MgPbSn2O6 (space group R3), N substituting for O (3-fold site), 1 in 18 by PBE => unit-cell edge length a 5.571 Å, c-axis lattice parameter 14.99 Å, avg. dopant–NN distance (3 neighbors) 2.151 Å, volume change per atom -0.168 %
MgZn₂SeTe₂ (space group Imm2) by PBEsol => unit-cell edge length a 4.251 Å, b 4.287 Å, c-axis lattice parameter 18.10 Å, volumetric mass density 4.926 g/cm3, average nearest-neighbor distance ⟨dNN⟩ 2.573 Å, closest atom–atom distance 2.500 Å
Ge₃Si₃N₈ (space group P-6) by r2SCAN => unit-cell edge length a 7.823 Å, c-axis lattice parameter 2.991 Å
AlCu (space group P6₃/mmc), gold substituting for copper, 25% Au-doped by r2SCAN => unit-cell edge length a 2.827 Å, c-axis lattice parameter 8.180 Å, avg. dopant–NN distance (12 neighbors) 2.797 Å, volume change per atom 7.197 %
cubic indium germanate, tin substituting for indium, 1 of 8 replaced by PBEsol => unit-cell edge length a 9.792 Å, avg. dopant–NN distance (2 neighbors) 2.132 Å, volume change per atom 0.812 %
cubic aluminium phosphide by PBEsol => unit-cell edge length a 5.471 Å, volumetric mass density 2.351 g/cm3, average nearest-neighbor distance ⟨dNN⟩ 2.369 Å, closest atom–atom distance 2.369 Å; vs experimental value: a = 5.46 Å (300 K), density 2.424 g/cm³
2H-copper(I) aluminate (space group P6₃/mmc), mercury substituting for aluminum, 1 of 8 replaced by PBE => unit-cell edge length a 2.971 Å, c-axis lattice parameter 11.43 Å, avg. dopant–NN distance (6 neighbors) 2.210 Å, volume change per atom 6.464 %
BeCdHgSe3 (space group P3m1) by r2SCAN => unit-cell edge length a 4.087 Å, c-axis lattice parameter 10.34 Å
α-TiPt by r2SCAN => unit-cell edge length a 4.613 Å, b 2.753 Å, c-axis lattice parameter 4.853 Å; vs experimental value: a = 4.59 Å (powder, X-ray diffraction, on the paper's own axes)
ZrRuNiSi₂ (space group F222) by PBE => unit-cell edge length a 5.424 Å, b 5.429 Å, c-axis lattice parameter 9.986 Å, volumetric mass density 6.939 g/cm3, average nearest-neighbor distance ⟨dNN⟩ 2.456 Å, average distance between Ru and its 4 nearest neighbours 2.331 Å
w-boron nitride (space group P6₃mc) by r2SCAN => unit-cell edge length a 2.544 Å, c-axis lattice parameter 4.208 Å; vs experimental value: a = 2.55, c = 4.213 Å (w-BN, 298 K, X-ray structural analysis)
GeSi2 (space group Cm) by PBE => unit-cell edge length a 20.35 Å, b 3.919 Å, c-axis lattice parameter 6.471 Å, conventional unit-cell parameter β 90.00 deg
2H-molybdenum diselenide by rev-vdW-DF2 => unit-cell edge length a 3.303 Å, c-axis lattice parameter 13.03 Å; vs experimental value: a = 3.29, c = 12.92 Å (powder XRD)
β-titanium by PBE => unit-cell edge length a 3.252 Å, volumetric mass density 4.622 g/cm3, average nearest-neighbor distance ⟨dNN⟩ 2.816 Å, average distance between Ti and its 8 nearest neighbours 2.816 Å; vs experimental value: a = 3.307 Å (β), density 4.4 g/cm³ (β, bcc, high-temperature phase)
Sc₂Ge₂Te₅ (space group P-3m1), phosphorus substituting for tellurium (next to 6 Ge), 1 of 20 replaced by rev-vdW-DF2 => unit-cell edge length a 4.124 Å, avg. dopant–NN distance (6 neighbors) 2.684 Å, volume change per atom -2.518 %
CuGaGe2O6 (space group R3) by LDA => unit-cell edge length a 4.967 Å, c-axis lattice parameter 13.15 Å
InGa2Al2As5 (space group Cm) by PBE => unit-cell edge length a 13.66 Å, b 4.126 Å, c-axis lattice parameter 10.10 Å, volumetric mass density 4.574 g/cm3, average nearest-neighbor distance ⟨dNN⟩ 2.500 Å, conventional unit-cell parameter β 119.4 deg
BaLi2GeS4 (space group I-42m) by r2SCAN => unit-cell edge length a 6.666 Å, c-axis lattice parameter 8.142 Å, volumetric mass density 3.232 g/cm3, average nearest-neighbor distance ⟨dNN⟩ 2.418 Å, closest atom–atom distance 2.220 Å; vs experimental value: a = 6.638, c = 8.033 Å (tetragonal), density 3.303 g/cm³ (tetragonal, calculated from X-ray cell)
Ca3WO6 (space group P21/c), Cl substituting for O (site 3 of 3), 4.17% Cl by r2SCAN => unit-cell edge length a 5.663 Å, b 5.865 Å, c-axis lattice parameter 9.797 Å, mean separation between the doped site and its nearest neighbour (NN) 2.534 Å, volume change per atom 3.093 %
Pt₂Si₃ (space group P6₃/mmc), palladium substituting for platinum, 1 of 12 replaced by PBE => unit-cell edge length a 3.936 Å, c-axis lattice parameter 12.11 Å, avg. dopant–NN distance (8 neighbors) 2.558 Å, volume change per atom -0.079 %
B1 indium(III) nitride, lead substituting for indium, 1 of 16 replaced by PBEsol => unit-cell edge length a 4.668 Å, avg. dopant–NN distance (6 neighbors) 2.399 Å, volume change per atom 1.800 %
NbWSe3Te (space group P3m1), I substituting for Se (site 2 of 3), 1 in 12 by PBE+D3(BJ) => unit-cell edge length a 3.405 Å, c-axis lattice parameter 13.16 Å, avg. dopant–NN distance (3 neighbors) 2.810 Å, volume change per atom 1.985 %
In3AlTeSe3 (space group P3m1) by PBE+D3(BJ) => unit-cell edge length a 4.015 Å, c-axis lattice parameter 16.63 Å, volumetric mass density 5.262 g/cm3, average nearest-neighbor distance ⟨dNN⟩ 2.640 Å, average distance between Al and its 4 nearest neighbours 2.562 Å
PdCu4Al4Sn (space group Cm) by PBEsol => unit-cell edge length a 12.31 Å, b 4.154 Å, c-axis lattice parameter 7.006 Å